Calculated properties

rock-salt TiN (Fm-3m), -0.75% biaxial strain in the (001) plane by GFN1-xTB (tight binding) => volume per atom 9.1 Å³/atom [lab value: unstrained TiN (Fm-3m): volume 9.51 Å³/atom (diffraction)]
CsCl-type CsI (Pm-3m) by PBEsol+D3(BJ) => volume per atom 42.6 Å³/atom [lab value: volume 47.62 Å³/atom (diffraction)]
Pb3MgSnS5 (I4mm, tetragonal), +3% biaxial strain in the (100) plane by SevenNet-l3i5 (machine-learned potential) => volume per atom 26.3 Å³/atom
CuAu-ordered copper indium selenide by DFT (r2SCAN) => volume per atom 24.6 Å³/atom [lab value: CuInSe2 (I-42d): volume 24.26 Å³/atom (diffraction)]
Ce2ZrO6 (Immm, orthorhombic) by DFT (PBE) => volume per atom 12.8 Å³/atom
CuCd4As3 (P-6m2, hexagonal), at 1.5 GPa by DFT (PBEsol) => volume per atom 20.8 Å³/atom
Zr3Mn8Si (P3m1, trigonal), no spin by DFT (PBEsol) => volume per atom 13.0 Å³/atom
LuYAl2O6 (Imm2, orthorhombic) by DFT (PBE) => volume per atom 10.3 Å³/atom
aluminium nitride by PET-MAD-S 1.6+D3(BJ) (machine-learned potential) => volume per atom 10.3 Å³/atom [lab value: volume 10.43 Å³/atom (diffraction)]
B2 ZrOs by SCAN => volume per atom 17.3 Å³/atom [lab value: volume 17.37 Å³/atom (diffraction)]
NbTi3O8 (C2/m), +1.2% biaxial strain in the (001) plane by PET-OMat-S (machine-learned potential) => volume per atom 11.2 Å³/atom
MgZn2O3 (Imm2, orthorhombic) by PBEsol+D3 => volume per atom 11.8 Å³/atom
MgHgZnTe3 (P3m1), -4.5% biaxial strain in the (0001) plane by DFT (PBE) => volume per atom 31.6 Å³/atom
Cd5S4Te (I-4m2) by PET-MAD-S 1.6 (machine-learned potential) => volume per atom 27.1 Å³/atom
cubic calcium zirconium trioxide by MACE-MPA-0 (machine-learned potential) => volume per atom 14.4 Å³/atom [lab value: volume 12.99 Å³/atom (diffraction)]
trisodium arsenide (P63/mmc, hexagonal) by DFT (r2SCAN) => volume per atom 24.7 Å³/atom [lab value: volume 25.17 Å³/atom (diffraction)]
AuBe5-type LuCu5, +1% biaxial strain in the (001) plane by DFT (PBEsol) => volume per atom 13.7 Å³/atom
In2AlSb3 (C2221) by PET-OMAD-S+D3(BJ) (machine-learned potential) => volume per atom 31.5 Å³/atom
Ca7Ni4Ge13 (P4/m) by DFT (PBE) => volume per atom 19.5 Å³/atom
InAlP2 (P-4m2), +2% uniaxial strain along [001] by DFT (PBE) => volume per atom 23.9 Å³/atom
MgVAsO6 (Cm, monoclinic) by DFT (r2SCAN) => volume per atom 12.2 Å³/atom
LiLaIn6 (P4/mmm), +1% uniaxial strain along [110] by DFT (PBEsol) (remark: doubtful: the k-mesh, or the interpolation on it, may be too coarse) => volume per atom 24.3 Å³/atom
WC (Fm-3m), -0.5% biaxial strain in the (110) plane by DFT (PBEsol) => volume per atom 10.2 Å³/atom [lab value: unstrained WC (P-6m2): volume 10.38 Å³/atom (300 K, diffraction)]
KEuNi2As2 (P-3m1) by DFT (PBEsol) => volume per atom 21.2 Å³/atom
K2ZnZrO4 (F-43m) by DFT (PBE) => volume per atom 22.5 Å³/atom
InGaSe2 (R3m, rhombohedral) by r²SCAN+D3(BJ) => volume per atom 26.9 Å³/atom
hR3-calcium disilicide by DFT (PBE) => volume per atom 22.6 Å³/atom [lab value: CaSi2 (P-3m1): volume 22.25 Å³/atom (diffraction)]
ReRu4Ir3 (P3m1, trigonal), -1% biaxial strain in the (11-20) plane by MACE-MPA-0 (machine-learned potential) => volume per atom 14.0 Å³/atom
PtCuAl3 (P3m1, trigonal), +2% biaxial strain in the (0001) plane by EAM (force field) => volume per atom 16.2 Å³/atom
PbSnO2 (Pma2), -1% biaxial strain in the (001) plane by DFT-LDA => volume per atom 17.2 Å³/atom
SnSi2 (Imm2, orthorhombic) by GFN1-xTB (tight binding) => volume per atom 25.0 Å³/atom
K3LuI6 (Fm-3m, cubic) by DFT (PBE) => volume per atom 50.3 Å³/atom